Simulation summary

We ran PBE on Ti₃NbB₄ [Pm] ((010) biaxial strain, ε = -1.2%) and found that its volume is 10.7 Å³/atom.
We ran PET-MAD-S 1.6 (machine-learned potential) on ScH2F [P4/mmm] and found that its elastic constant C44 is 15.66 GPa.
When In2Si2O7 [Fd-3m] (at 6 GPa) is calculated with r²SCAN, the volume is 9.4 Å³/atom. When In2Si2O7 (C2/m) at ambient pressure is measured, the volume is 11.89 Å³/atom (300 K, diffraction).
When Sn3GeSe8 [P2/m] (+2% uniaxial strain along [100], other dimensions held) is calculated with PBE+D3(BJ) (remark: doubtful: the gap is so narrow that the bands may be crossed or inverted), the theoretical band gap is 0.04 eV.
We ran PBEsol on CaRuO₃ (calcium ruthenium trioxide) [Imma] and found that its density of states within about 0.4 eV of the Fermi level is 0.631 states/eV per atom, its spin polarisation near the Fermi level is -17.44 % and its largest spin moment on one atom is 0.745 μB.
When ordered Al₀.₂₅Ga₀.₇₅P [P4̄3m] ((001) biaxial strain, ε = +3%) is calculated with PET-OMAD-S (machine-learned potential) (remark: without LO-TO splitting), the highest zone-center phonon frequency is 405 cm-1.
When W₂TeO₉ [Cmmm] (+4.5% [100]/[001] shear strain) is calculated with LDA (remark: doubtful), the mean electron effective mass is 0.24 m_e.
We ran PBEsol on CoAlO₃ [R3̄] and found that its lattice constant a is 4.786 Å, its lattice constant c is 12.85 Å, its density is 5.233 g/cm³, its mean distance to the nearest neighbour is 1.863 Å, its shortest distance from Co to its first shell of neighbours is 1.900 Å and its longest distance from Co to its first shell of neighbours is 1.909 Å.
When Ge₃As₄ [P31c] is calculated with PET-MAD-S 1.6 (machine-learned potential), the volume is 25.0 Å³/atom.
When ordered Ta₀.₇₅Nb₀.₂₅N [C2/m] is calculated with PET-OMat-S (machine-learned potential), the formation energy is -1.10 eV/atom.
We ran PET-MAD-S 1.6 (machine-learned potential) on Mo2Al3 [I4/mmm] and found that its formation energy is -0.12 eV/atom.
When LaCr2Cu4 [I4/mcm] is calculated with PBE, the volume is 16.8 Å³/atom.